First-principles data

PBE predicts that As substituting for Se (As_Se) (site 4 of 5) in Mo3NbSe5Te3 (P3m1, #156) (20% As substitution) (remark: doubtful) has a density of states within about 0.4 eV of the Fermi energy of 0.454 states/eV per atom.
PBE predicts that the (11-20) surface of TaWCO (P3m1) (7.6 Å film) has a mean NN distance of 2.007 Å, an extent of the slab's atomic coordinates along the surface normal of 6.642 Å and a separation of the closest pair of atoms of 1.916 Å.
r2SCAN gives a 2D sheet of BiSbSeTe2 (R3m, #160) (1 monolayer) a calculated lowest direct bandgap of 1.274 eV.
r2SCAN predicts that the (0001) surface of β-Si3N4 (P63/m) (5.9 Å film) has an ionization potential of 6.39 eV.
PBEsol predicts that Ca4Sb2Se (P-6m2, #187) has a cell length a of 4.951 Å, a c-axis length of 11.20 Å, a density ρ of 3.372 g cm⁻³, a mean NN distance of 2.958 Å and a mean Sb–neighbor distance (3 nearest neighbors) of 2.995 Å.
PBEsol predicts that the SnAuIn3 (010) surface (Cm, #8) (thickness t = 7.0 Å) has a WF of 4.14 eV.
PBEsol gives Cr substituting for Ni (Cr_Ni) in NiO (nickel(II) oxide) (R-3m, #166) (1/14 substitution) (remark: doubtful: the moment doesn't fit the electron count, so bands are partly filled on this k-mesh) a total magnetization of the cell of 1.556 μ_B and a maximum atom-resolved spin moment of 2.724 μ_B.
PBEsol gives Pt substituting for Co in TaCo2 (Fd-3m) (1 in 16) a density of states within about 0.4 eV of the Fermi energy of 1.371 states/eV per atom, a degree of spin polarisation around EF of -9.71 % and a maximum atom-resolved spin moment of 0.292 μ_B.
PBEsol gives Ge substituting for Al (Ge_Al) (site 2 of 3) in Al3GaO6 (R3, #146) (1/12 substitution) a total magnetization of the cell of 0.924 μ_B and a maximum atom-resolved spin moment of 0.318 μ_B.
GFN1-xTB (tight binding) gives Mo2W2S3Se5 (P3m1, #156) a calculated largest spacing between adjacent energy levels near the Fermi level of 0.446 eV and a calculated ε(lowest unoccupied) − ε(highest occupied) of 0.446 eV.
HSE06@PBE predicts that Al4As3Sb (R3m, #160) has a calculated largest spacing between adjacent energy levels near the Fermi level of 1.275 eV and a calculated ε(lowest unoccupied) − ε(highest occupied) of 1.275 eV.
PW91 gives the AlGa2PAs2 (100) surface (I-4m2, #119) (thickness t = 5.9 Å) an ionization potential of 5.25 eV.
r2SCAN gives Pd2SrP2 (I4/mmm, #139) a density of states within about 0.2 eV of the Fermi energy of 0.361 states/eV per atom.
PBE+D3(BJ) predicts that a neutral S vacancy (site 1 of 3) in TiMoS3Te (P3m1) (24-atom cell) has a mean radial shift ⟨Δr⟩ of the defect's first neighbours (negative if inward) of 0.262 Å and a maximum displacement of a host atom from its unrelaxed position of 0.762 Å.
PBEsol predicts that the SnGeO4 (010) surface (Cmmm, #65) (thickness t = 13.3 Å) has an ionization potential of 7.49 eV.
PBE predicts that Si substituting for Ga (Si_Ga) in Ga3AlP4 (P-43m, #215) (1/12 substitution) (remark: doubtful: it includes the strain energy of another functional's geometry) has a substitution energy E_sub of 1.45 eV.
r2SCAN gives the (110) surface of LiPd2Cu (Fm-3m) (10.6 Å film) a WF of 4.55 eV.
PBEsol gives the SnPb4Se5 (110) surface (I4/mmm, #139) (thickness t = 6.1 Å) an electron affinity χ of 3.30 eV.
PBE gives a 2D sheet of Sc2BiSbSe2Te4 (remark: doubtful) an ionization potential of 5.28 eV.
rSCAN gives TcCo (P4/mmm, #123) a mean atomic volume of 12.0 A^3/atom.
MACE-MPA-0 (machine-learned potential) gives the NiFeB (010) surface (Ima2, #46) (thickness t = 10.0 Å) a surface energy σ of 3.05 J/m^2.
PBEsol gives a neutral vacancy on the Ti sublattice (V_Ti) (site 3 of 4) in Ti3CN2 (C2/m, #12) (periodic cell with 36 atoms) a density of states within about 0.4 eV of the Fermi energy of 0.286 states/eV per atom.
HSE06@PBE predicts that the (100) surface of NaN3 (C2/m) (14.8 Å film) has an ionization potential of 6.29 eV.
LDA gives zinc-blende AlP (F-43m) a calculated largest spacing between adjacent energy levels near the Fermi level of 1.536 eV and a calculated ε(lowest unoccupied) − ε(highest occupied) of 1.536 eV. As measured, AlP (F-43m) has a band gap of 2.5 eV (4 K, excitonic edge of the indirect gap).